{"formula": "TaNb3P4 (tantalum niobium phosphide)", "sg": "Cm, monoclinic", "xc": "r²SCAN", "lattice constant a [Å]": 11.92, "lattice constant b [Å]": 3.330, "lattice constant c [Å]": 6.672, "density [g/cm³]": 7.622, "mean distance to the nearest neighbour [Å]": 2.535, "β of the conventional cell [°]": 106.3}
{"formula": "intermetallic V10Ru", "sg": "C2/m, monoclinic", "case": "-2% biaxial strain in the (001) plane", "xc": "r²SCAN", "lattice constant a [Å]": 11.97, "lattice constant b [Å]": 4.154, "lattice constant c [Å]": 6.584, "density [g/cm³]": 7.063, "mean distance to the nearest neighbour [Å]": 2.498, "shortest distance from V to its first shell of neighbours [Å]": 2.452}
{"formula": "SnPbSi4CGe5", "sg": "R3, rhombohedral", "case": "+0.8% biaxial strain in the (0001) plane", "xc": "r²SCAN", "lattice constant a [Å]": 6.791, "lattice constant c [Å]": 19.54, "density [g/cm³]": 5.191, "mean distance to the nearest neighbour [Å]": 2.271, "shortest distance from Sn to its first shell of neighbours [Å]": 2.347, "longest distance from Sn to its first shell of neighbours [Å]": 2.585}
{"formula": "La4PdO7 (lanthanum palladium oxide)", "sg": "C2/m, monoclinic", "case": "-1% uniaxial strain along [001]", "observed": "La4PdO7 (C2/m): a = 13.469, b = 4.026, c = 9.448 Å (diffraction, on the paper's own axes)", "xc": "HSE06", "lattice constant a [Å]": 13.35, "lattice constant b [Å]": 4.055, "lattice constant c [Å]": 9.257, "density [g/cm³]": 7.003, "mean distance to the nearest neighbour [Å]": 2.224, "shortest distance from Pd to its first shell of neighbours [Å]": 2.015}
{"formula": "Cd2Zn3S2Te3", "sg": "R3m, rhombohedral", "xc": "HSE06", "lattice constant a [Å]": 4.262, "lattice constant c [Å]": 52.49, "density [g/cm³]": 5.236, "mean distance to the nearest neighbour [Å]": 2.560, "shortest distance from Te to its first shell of neighbours [Å]": 2.633, "longest distance from Te to its first shell of neighbours [Å]": 2.804}
{"formula": "EuCo4P3", "sg": "P4/mmm", "case": "-2% biaxial strain in the (001) plane", "xc": "PBEsol", "lattice constant a [Å]": 3.570, "lattice constant c [Å]": 8.179, "density [g/cm³]": 7.657, "mean distance to the nearest neighbour [Å]": 2.263, "shortest distance from Co to its first shell of neighbours [Å]": 2.153, "longest distance from Co to its first shell of neighbours [Å]": 2.208}
{"formula": "Sn4Zn2S3Se3", "sg": "C2/m, monoclinic", "case": "at 1.5 GPa", "xc": "r²SCAN", "lattice constant a [Å]": 20.68, "lattice constant b [Å]": 3.911, "lattice constant c [Å]": 7.158, "density [g/cm³]": 5.693, "mean distance to the nearest neighbour [Å]": 2.708, "shortest distance from S to its first shell of neighbours [Å]": 2.483}
{"formula": "YAlGeO5", "sg": "Pbam, orthorhombic", "case": "+1.5% biaxial strain in the (010) plane", "xc": "r²SCAN", "lattice constant a [Å]": 7.356, "lattice constant b [Å]": 8.253, "lattice constant c [Å]": 5.698, "density [g/cm³]": 5.156, "mean distance to the nearest neighbour [Å]": 1.897, "shortest distance from Y to its first shell of neighbours [Å]": 2.255}
{"formula": "Li6FeO4 (lithium iron oxide)", "sg": "P1, triclinic", "xc": "PBE+U", "lattice constant a [Å]": 5.274, "lattice constant b [Å]": 6.787, "lattice constant c [Å]": 6.818}
{"formula": "intermetallic Co4Al3Ga", "sg": "P4/mmm, tetragonal", "case": "at 10 GPa", "xc": "PBEsol", "lattice constant a [Å]": 2.785, "lattice constant c [Å]": 11.12, "density [g/cm³]": 7.438, "mean distance to the nearest neighbour [Å]": 2.409, "mean distance from the Ga site to its 8 nearest neighbours [Å]": 2.412}
{"formula": "Pt5NiP (platinum nickel phosphide)", "sg": "P4/mmm, tetragonal", "xc": "PBEsol", "lattice constant a [Å]": 3.849, "lattice constant c [Å]": 6.855, "density [g/cm³]": 17.41, "mean distance to the nearest neighbour [Å]": 2.502}
{"formula": "chalcopyrite MgSiP2", "observed": "a = 5.718 Å (chalcopyrite, 298 K), density 2.29 g/cm³ (chalcopyrite, from lattice constants)", "xc": "r²SCAN", "lattice constant a [Å]": 5.722, "lattice constant c [Å]": 10.19, "density [g/cm³]": 2.276, "mean distance to the nearest neighbour [Å]": 2.326}
{"formula": "Bi2GaS4Cl", "sg": "C2/m", "case": "at 1.5 GPa", "xc": "HSE06", "lattice constant a [Å]": 12.02, "lattice constant b [Å]": 3.804, "lattice constant c [Å]": 9.004, "density [g/cm³]": 5.963, "mean distance to the nearest neighbour [Å]": 2.565, "mean distance from the Ga site to its 6 nearest neighbours [Å]": 2.485}
{"formula": "CoPtNiSi3 (cobalt platinum nickel silicide)", "sg": "Pmm2, orthorhombic", "case": "+1% biaxial strain in the (100) plane", "xc": "r²SCAN", "lattice constant a [Å]": 3.661, "lattice constant b [Å]": 3.834, "lattice constant c [Å]": 5.786, "density [g/cm³]": 8.118, "mean distance to the nearest neighbour [Å]": 2.322, "shortest distance from Ni to its first shell of neighbours [Å]": 2.274}
{"formula": "M-type LuTaO4", "case": "-1% biaxial strain in the (100) plane", "observed": "unstrained LuTaO4 (phase not stated): density 9.75 g/cm³", "xc": "HSE06", "lattice constant a [Å]": 6.914, "lattice constant b [Å]": 10.76, "lattice constant c [Å]": 4.979, "density [g/cm³]": 9.854, "mean distance to the nearest neighbour [Å]": 1.954, "shortest distance from Ta to its first shell of neighbours [Å]": 1.859}
{"formula": "LaCoH5 (lanthanum cobalt hydride)", "sg": "Immm, orthorhombic", "case": "at 8 GPa", "xc": "r²SCAN", "lattice constant a [Å]": 3.714, "lattice constant b [Å]": 4.730, "lattice constant c [Å]": 6.486, "density [g/cm³]": 5.913, "mean distance to the nearest neighbour [Å]": 1.697, "shortest distance from H to its first shell of neighbours [Å]": 1.531}
{"formula": "Ga3Al5As8", "sg": "Cm", "case": "+2.25% uniaxial strain along [001]", "xc": "r²SCAN", "lattice constant a [Å]": 13.93, "lattice constant b [Å]": 7.974, "lattice constant c [Å]": 7.104, "density [g/cm³]": 4.237, "mean distance to the nearest neighbour [Å]": 2.459, "shortest distance from Al to its first shell of neighbours [Å]": 2.454}
{"formula": "cubic BaTiO3", "sg": "Pm-3m, cubic", "observed": "a = 3.98 Å (E2_1 (perovskite type), listed as cubic, diffraction), density 6 g/cm³ (cubic perovskite)", "xc": "r²SCAN", "lattice constant a [Å]": 3.994, "density [g/cm³]": 6.078, "mean distance to the nearest neighbour [Å]": 2.162}
{"formula": "intermetallic Rh2Pt3Cu2", "sg": "R3m, rhombohedral", "case": "at 4 GPa", "xc": "r²SCAN", "lattice constant a [Å]": 2.706, "lattice constant c [Å]": 45.51, "density [g/cm³]": 15.85, "mean distance to the nearest neighbour [Å]": 2.610, "shortest distance from Rh to its first shell of neighbours [Å]": 2.585, "longest distance from Rh to its first shell of neighbours [Å]": 2.732}
{"formula": "NdNiAl2", "sg": "Cmcm", "xc": "PBEsol", "lattice constant a [Å]": 4.072, "lattice constant b [Å]": 10.36, "lattice constant c [Å]": 6.911, "density [g/cm³]": 5.851, "mean distance to the nearest neighbour [Å]": 2.515, "shortest distance from Al to its first shell of neighbours [Å]": 2.432}
{"formula": "intermetallic Ta7Cu6", "sg": "R-3m, rhombohedral", "xc": "r²SCAN", "lattice constant a [Å]": 4.961, "lattice constant c [Å]": 27.34, "density [g/cm³]": 14.09, "mean distance to the nearest neighbour [Å]": 2.578, "shortest distance from Cu to its first shell of neighbours [Å]": 2.440, "longest distance from Cu to its first shell of neighbours [Å]": 3.014}
{"formula": "RuCoNiCu2Al5", "sg": "Amm2, orthorhombic", "case": "-3.6% uniaxial strain along [001]", "xc": "PBEsol", "lattice constant a [Å]": 3.042, "lattice constant b [Å]": 4.069, "lattice constant c [Å]": 19.68, "density [g/cm³]": 6.552, "mean distance to the nearest neighbour [Å]": 2.467, "shortest distance from Co to its first shell of neighbours [Å]": 2.414}
{"formula": "intermetallic TiNb3Co7Cu", "sg": "R3m, rhombohedral", "case": "-3% uniaxial strain along [11-20]", "xc": "r²SCAN", "lattice constant a [Å]": 4.735, "lattice constant c [Å]": 23.20, "density [g/cm³]": 9.062, "mean distance to the nearest neighbour [Å]": 2.417, "shortest distance from Ti to its first shell of neighbours [Å]": 2.630, "longest distance from Ti to its first shell of neighbours [Å]": 2.893}
{"formula": "BaScRhO6 (barium scandium rhodium oxide)", "sg": "P-31c, trigonal", "case": "-3% biaxial strain in the (0001) plane", "xc": "r²SCAN", "lattice constant a [Å]": 5.183, "lattice constant c [Å]": 11.72, "density [g/cm³]": 4.642, "mean distance to the nearest neighbour [Å]": 1.998, "shortest distance from Rh to its first shell of neighbours [Å]": 1.895, "longest distance from Rh to its first shell of neighbours [Å]": 1.895}